First-principles data

formula, symmetry, system, functional, theoretical band gap [eV], experimental value
α-trisilicon tetranitride, No. 159, under uniaxial strain of +1.5% in the [1-100] direction, GFN1-xTB (tight binding), 4.99, "unstrained Si3N4 (P31c): optical gap 5.6 eV (powder, diffuse reflectance edge)"
magnesium silicon nitride, No. 156, (0001) plane strained biaxially by +1%, HSE06 hybrid DFT, 2.62, "unstrained MgSiN2 (wurtzite-type superstructure, orthorhombic, Pna21): band gap 5.6 eV (powder, X-ray absorption and emission spectroscopy)"